Calculated properties

| compound | space group | case | theory | remark | result | observed |
|---|---|---|---|---|---|---|
| β-acetonitrile (MeCN) | - | external pressure of 3 GPa | rVV10 | - | hole mass (harmonic mean over directions) 1.364 m_e | - |
| CoCuAuNi2 | P4mm | -1.6% biaxial strain in the (001) plane | HISS | - | density of states within about 0.2 eV of the Fermi level 0.278 states/eV per atom; spin polarisation near the Fermi level -28.19 %; largest spin moment on one atom 2.308 μB | - |
| YScTl2Se4 | No. 10 | - | DFT-r2SCAN | - | computed band gap 1.09 eV | - |
| SrFeBi2O6 | No. 146 | spin spiral, turn angle 120° | AM05 | - | net magnetic moment 0.00 μB/atom | - |
| MoWCo4Ni2 | No. 65 | biaxially strained by +2.4% in the (010) plane, cell otherwise fixed | EAM (force field) | doubtful: it relaxed to a cell whose proportions differ from the given one's by over 8% | energy relative to the unstrained cell 14.11 meV/atom; mean in-plane stress, positive in tension 7.206 GPa | - |
| cubic Mn3Ga | No. 225 | (111)-plane biaxial strain: +1% | DFT (LDA) | - | computed band gap 0.00 eV | unstrained Mn3Ga (tetragonal DO22, I4/mmm): band gap 0 eV (a metal, no gap) |
| Ba2CaTaSe6 | No. 12 | - | SevenNet-0 (machine-learned potential) | - | lowest optical phonon at the zone centre (negative if imaginary) 20.27 cm⁻¹ | - |
| HfRh5 | No. 65 | (100)-plane biaxial strain: +3% | rev-vdW-DF2 | - | computed band gap 0.00 eV | - |
| C7H8O2Se | No. 2 | - | HSE06+D3 | - | volume 10.2 Å³/atom | - |
| GeIn2S4 | C2/m | - | RPA@r2SCAN | - | formation energy -0.60 eV/atom | - |
| Sn5S2SeTe2 | No. 12 | - | MACE-MPA-0 (machine-learned potential) | - | formation energy -0.35 eV/atom | - |
| Zn8SeS3Te4 | No. 5 | - | DFT-PBEsol | - | volume 23.7 Å³/atom | - |
| LaGaN2 | P3121 | -1.2% uniaxial strain along [0001] | mBJ | - | computed smallest direct gap 3.538 eV | - |
| In4P2BiSb | No. 6 | Pm-type order, 50% pairs of dissimilar atoms | DFT-r2SCAN | - | formation energy -0.19 eV/atom | - |
| Cs2KYBr6 | No. 225 | biaxially strained by +3.6% in the (001) plane, cell otherwise fixed | evGW0@PBEsol | - | computed band gap 6.71 eV | - |
| TiFe4Al8 | No. 139 | external pressure of 5 GPa | DFT-PBEsol | - | volume 13.1 Å³/atom | - |
| Rb2Cd2SbBi | P4mm | on the lattice of Rb2Cd2AsBi | DFT-r2SCAN | - | bulk modulus 32 GPa | - |
| CdHg3Mg4S2Se6 | No. 8 | uniaxial strain ∥ [010]: -2% | DFT-PBEsol | doubtful: the gap is so narrow that the bands may be inverted | mean electron effective mass 0.06 m_e | - |
| CrPtGa | P3m1 | - | r2SCAN+SOC | - | density of states within about 0.2 eV of the Fermi level 0.375 states/eV per atom; largest spin moment on one atom 3.776 μB; largest orbital moment on one atom, in size 0.031 μB | - |
| Sr6CSCl6 | P4/mmm | - | DFT-r2SCAN | - | volume 29.3 Å³/atom | - |
| Bi4Te3 | No. 166 | - | PET-MAD-S 1.6 (machine-learned potential) | doubtful: it includes the strain energy of another functional's geometry | formation energy -0.20 eV/atom | - |
| Sr2Bi2Se7 | No. 74 | - | DFT-PBEsol | - | formation energy -0.75 eV/atom | - |
| SbS2 | C2/m | +3% biaxial strain in the (001) plane | TASK | - | hole mass (harmonic mean over directions) 0.392 m_e | - |
| strontium hexaboride | No. 221 | - | DFT-HSE06 | - | computed band gap 0.43 eV | band gap 1.15 eV (cubic hexaboride, single crystal, ARPES) |
| C6Cl4BrNO | P21 | - | r2SCAN+D3(BJ)-ATM | - | volume 17.8 Å³/atom | - |
| LaH2Cl | R-3m | - | r2SCAN+D3(BJ) | - | bulk modulus 36 GPa | - |
| C12H16Cl4N2O6Pt | No. 2 | external pressure of 2 GPa | rVV10 | without LO-TO splitting | highest zone-center phonon frequency 3500 cm-1 | - |
| CaSnC2O6 | No. 148 | (0001)-plane biaxial strain: -1.5% | DFT-HSE06 | - | volume 13.2 Å³/atom | - |
| MgP2 | No. 64 | - | DFT-r2SCAN | - | lattice constant a 7.435 Å; lattice constant b 8.321 Å; lattice constant c 10.86 Å; density 2.558 g/cm³; mean distance to the nearest neighbour 2.350 Å | - |
| Cu2InAlO4 | No. 10 | (100)-plane biaxial strain: +1% | r2SCAN+D4 | - | mean electron effective mass 0.56 m_e | - |
| Si2H2Cl4 | No. 14 | uniaxial strain ∥ [001]: +1% | r2SCAN+rVV10 | - | computed smallest direct gap 4.981 eV | - |
| SnTeSe | No. 31 | - | DFT-r2SCAN | - | density 5.646 g/cm³; mean distance to the nearest neighbour 2.707 Å; lattice constant a 4.385 Å; lattice constant b 6.427 Å; lattice constant c 6.789 Å; mean distance from the Sn site to its 6 nearest neighbours 3.079 Å | - |